Crystal	Symmetry	measured	Functional	Result
Ca2K3S8U3	R-3m, No. 166	-	r2SCAN	largest atomic moment 2.55 μB; magnetisation 0.00 T; size of the spin polarisation at Fermi level 0.0 %; lead of parallel spins over the best other order -16 meV per magnetic atom
Ag3AsSe4	I-43m, No. 217	-	r2SCAN	formation energy 0.02 eV per atom
AsPd8Rh	C2/m, No. 12	-	PBE	volume 15.3 Å³ per atom
Se4TeTl2	Cmcm, No. 63	-	HSE06	computed band gap 0.78 eV
H6Si2O	P21	-	r2SCAN+D3	magnetic moment 0.00 μB per atom
α-LiNbO6W	-	-	r2SCAN	shear modulus 67 GPa; Young's modulus 168 GPa
S2Sn	P42/nmc, No. 137	S2Sn (CdI2 type, P-3m1): smallest direct gap = 2.88 eV (single crystal, forbidden direct transitions, optical absorption)	r2SCAN	computed least direct gap 1.52 eV
CuMn2F6	C2/m	-	r2SCAN+U	density 4.35 g/cm³; energy above competing phases 60 meV/atom
AgMg2	P-62m, No. 189	-	PBE	computed band gap 0.00 eV
FeO3Sb	Pcca, No. 54	-	r2SCAN	formation energy -1.50 eV per atom
Al4BaPtSi2	P4/mmm, No. 123	-	PBE	computed band gap 0.00 eV
Li2BeSiO4	I-4	Li2BeSiO4 (Pc): volume = 8.88 Å³/atom (diffraction)	r2SCANh	volume 8.7 Å³ per atom